Computed values

1. Al2NP in P-4m2: PBEsol average volume per atom 14.8 Å³/atom
2. boron nitride (BN) in Fmm2, +2.4% uniaxial strain parallel to [100]: rev-vdW-DF2 wavenumber of the lowest-lying optical phonon at the Brillouin zone centre (negative if imaginary) 746.9 cm⁻¹
3. CaGa2Se4 in I-4: PBEsol wavenumber of the lowest-lying optical phonon at the Brillouin zone centre (negative if imaginary) 71.94 cm⁻¹
4. LaYAl$_{2}$O$_{6}$ in I$\bar{4}$2m, -3% uniaxial strain parallel to [001]: r2SCAN average electron effective mass 0.63 m0
5. SnPtSe$_{4}$ in P3m1, same cell size and shape as SnPtS$_{4}$: PBE+D3(BJ) density of states within about 0.2 eV of the Fermi energy 0.207 states/eV per atom
6. TiMn2 in P63/mmc: r2SCAN (remark: doubtful) density of states within about 0.4 eV of the Fermi energy 0.634 states/eV per atom, near-E$_{F}$ spin polarization -18.67 %, highest spin moment of any atom 3.371 Bohr magnetons
7. Na$_{2}$CoGaO$_{4}$ in P$\bar{3}$m1, under 20 GPa: MACE-MPA-0 (machine-learned potential) average volume per atom 9.2 Å³/atom
8. ZrMoMnOs in I$\bar{4}$m2: PET-OMat-S (machine-learned potential) E$_{form}$ -0.07 eV atom⁻¹
9. Sr$_{2}$CoB$_{6}$O$_{12}$ in R$\bar{3}$: PBE+U highest spin moment of any atom 2.760 Bohr magnetons
10. V4AlSe8 in F-43m: PBEsol (remark: doubtful: the average over energy may be far from the value at the Fermi level itself, and can even change the other way) near-E$_{F}$ spin polarization -22.14 %
11. HgSbSeS$_{2}$, freestanding sheet: PBEsol E$_{vac}$ − E$_{VBM}$ 5.83 eV
12. trigonal selenium in P3$_{2}$21, +1% uniaxial strain parallel to [0001]: HSE06@PBE calculated minimum direct band gap 0.916 eV; vs experiment: unstrained Se (P3221): smallest direct gap 1.95 eV (at an unstated temperature)
13. MnFe$_{4}$Co$_{3}$ in Pm, -1.5% uniaxial strain parallel to [001]: LDA net magnetization 2.04 μ_B/atom
14. AuCd$_{2}$ in Fm$\bar{3}$m: PBEsol density of states within about 0.2 eV of the Fermi energy 0.392 states/eV per atom, mean carrier speed at the Fermi energy 11.29 10⁵ m/s
15. Br$_{2}$Cl$_{3}$F$_{3}$ in Cm, -1.2% uniaxial strain parallel to [010]: PBE+D3(BJ) (remark: doubtful) average electron effective mass 1.00 m0
16. HfZrSi$_{2}$O$_{8}$ in I$\bar{4}$m2: MACE-MPA-0 (machine-learned potential) average volume per atom 11.2 Å³/atom